Calculated properties

SnGe3AsS2Cl (Pm)
functional: GLLB-SC
computed smallest direct gap: 1.119 eV

ordered Zr0.5Ti0.5Se2 (P2/m, #10)
functional: PBE+D3(BJ)
DOS near E_F (about ±0.4 eV): 0.256 states/eV per atom

tetragonal silicon(IV) sulfide
functional: DFT (PBEsol)
formation energy per atom: -0.66 eV per atom
experiment: SiS2 (Ibam): formation enthalpy = -250 kJ/mol (298 K, thermochemical tables)

ordered MgBr0.5Cl1.5, two-dimensional crystal
functional: SevenNet-0 (machine-learned potential)
E_mix (reference: MgCl2 and MgBr2 sheets of the same type): 10.44 meV/atom

magnesium lead oxide MgPb3O4 (I4mm, #107)
functional: rev-vdW-DF2
a-axis length: 5.693 Å
c-axis length: 9.617 Å
theoretical density: 7.565 g/cm³
mean nearest-neighbor separation: 2.135 Å
mean interlayer d-spacing: 4.808 Å

Cr2SbTe (P-6m2), (11-20) surface, 4.0 Å film
functional: DFT-LDA
remark: doubtful: it includes the strain energy of another functional's geometry
surface energy σ: 0.82 J/m2

Cd8S4TeSe3 (P3m1, #156)
functional: PBEsol+D3(BJ)
remark: doubtful: it includes the strain energy of another functional's geometry
mixing energy relative to Cd2SSe and Cd2STe in the P3m1 structure: 1.215 meV/atom

BiSb3S3Te3, two-dimensional crystal
functional: HSE06@PBE
remark: doubtful
conduction band minimum below the vacuum level: 4.02 eV

GeSi13 (R3m, #160)
functional: GFN1-xTB (tight binding)
elastic stiffness c13: 45.35 GPa
elastic stiffness c33: 159.2 GPa
elastic stiffness c44: 40.88 GPa
Poisson's ratio (Voigt–Reuss–Hill average): 0.268
Vickers hardness H_V from an empirical formula: 6.920 GPa

romarchite (stannous oxide)
functional: DFT-LDA
computed E_g: 0.19 eV
experiment: band gap = 0.7 eV

FeCoPtNi9 (P3m1)
functional: LAK
remark: doubtful: it includes the strain energy of another functional's geometry
formation energy per atom: -0.07 eV per atom

perovskite sodium magnesium trifluoride (Pnma, #62), neutral vacancy on the fluorine sublattice (4-fold site), 40-atom cell, chemical potentials of the pure elements
functional: SevenNet-l3i5 (machine-learned potential)
formation energy: 5.56 eV